Simulation summary

Within LDA+SOC, La2AsSe (P4/mmm, No. 123) is found to have a mean atomic volume of 27.3 Å³/atom.

Within HISS, Ir4Bi4TeSe3 (R3, No. 146) is found to have a mean atomic volume of 21.3 Å³/atom.

Within LDA, Sr6SnSiNF (F-43m, No. 216) is found to have a mean atomic volume of 25.7 Å³/atom.

Sr2P (Pnnm, No. 58) was studied in WC, where its mean atomic volume equals 37.4 Å³/atom.

GaSiTe3 (C2/m, No. 12) was studied in rVV10, where its mean atomic volume equals 30.5 Å³/atom.

lanthanum aluminium oxide (LaAlO3) (Imma, No. 74) was studied in rev-vdW-DF2, where its mean atomic volume equals 11.1 Å³/atom. Experimentally, LaAlO3 (Pm-3m) has a volume of 11.08 Å³/atom (diffraction).

Within PBEsol, Pt5Al3 (Cmmm, No. 65) is found to have a mean atomic volume of 14.4 Å³/atom.

NbMoSi4 (C2/m, No. 12) was studied in HSE06, where its mean atomic volume equals 13.9 Å³/atom.

CaNiSn (P4/nmm, No. 129) was studied in LDA, where its mean atomic volume equals 21.1 Å³/atom.

CsRbLi4Br6 (C2/m, No. 12) was studied in r2SCAN, where its mean atomic volume equals 28.5 Å³/atom.

CaZnAsF (P4/nmm) was studied in PET-MAD-S 1.6 (machine-learned potential), where its mean atomic volume equals 17.4 Å³/atom.

cubic magnesium dioxide (-1.5% uniaxial strain along [001]) was studied in AM05, where its mean atomic volume equals 9.4 Å³/atom.

In4AlSb5 (Imm2, No. 44) was studied in LDA, where its mean atomic volume equals 32.6 Å³/atom.

Within HISS+SOC, Cd3Hg2Se3Te2 (Cm) is found to have a mean atomic volume of 30.8 Å³/atom.

Within r2SCAN, gallium orthoniobate (GaNbO4) (I-4, No. 82) is found to have a mean atomic volume of 24.9 Å³/atom. Measurements on GaNbO4 (C2) find a volume of 12.59 Å³/atom (diffraction).

Within r2SCAN+D3(BJ)-ATM, Heusler TiCu2Al (+2% biaxial strain in the (110) plane) is found to have a mean atomic volume of 13.6 Å³/atom. In the lab, unstrained TiCu2Al (Fm-3m) shows a volume of 13.66 Å³/atom (diffraction).